Computed values

Crystal  Space group  System  Method  Remark  Result  experiment
ordered Na0.5K0.5Cl  R-3m  -  PBE  -  lowest optical phonon at the zone centre (negative if imaginary) 103.0 cm⁻¹; mean electronic relative permittivity 2.392; long-wavelength refractive index (mean over directions) 1.547; birefringence (extraordinary less ordinary index) 0.003  -
MnNi2  I4/mmm  -  PBEsol  not the ground state  volume 10 Å³ per atom  -
Ta3W2Pt5  P4/mmm  -2.25% biaxial strain in the (001) plane  PBE+rVV10L  -  volume 16 Å³ per atom  -
MoSi2C3  Imm2  -2.25% uniaxial strain along [100]  PBE  -  longest distance from Si to its first shell of neighbours 1.901 Å; mean transverse strain 0.454 %  -
Al7As4Sb3  R3m  +1% biaxial strain in the (0001) plane  PET-OMAD-S (machine-learned potential)  -  volume 26 Å³ per atom  -
LaScAl2O6  Fm-3m  -  GW (G0W0@PBE)  -  calculated band gap 3.3 eV  -
KBa4Sb3O  I4/mcm  -2.25% biaxial strain in the (010) plane  r2SCAN  -  lattice constant a 8.880 Å; lattice constant c 16.31 Å; density 5.012 g/cm³; mean distance to the nearest neighbour 2.848 Å; shortest distance from K to its first shell of neighbours 3.540 Å; longest distance from K to its first shell of neighbours 3.594 Å  unstrained KBa4Sb3O (I4/mcm): a = 8.824, c = 16.594 Å
ilmenite-type ZnTiO3  R-3  -  r2SCAN  -  volume 10 Å³ per atom  -
HfTi5C3N3  Cm  -  PBEsol  -  density of states within about 0.4 eV of the Fermi level 0.299 states/eV per atom  -
HfWO5  Pm  -  AM05  -  mean electron mass 0.69 electron masses  -
ordered Ta0.5Nb0.5As0.5P0.5  Imm2  -1% biaxial strain in the (001) plane  PET-MAD-S 1.6 (machine-learned potential)  -  volume 16 Å³ per atom  -
ordered Sn0.5Si0.5O2  P2  -  HSE06@PBE  -  calculated band gap 4.1 eV  -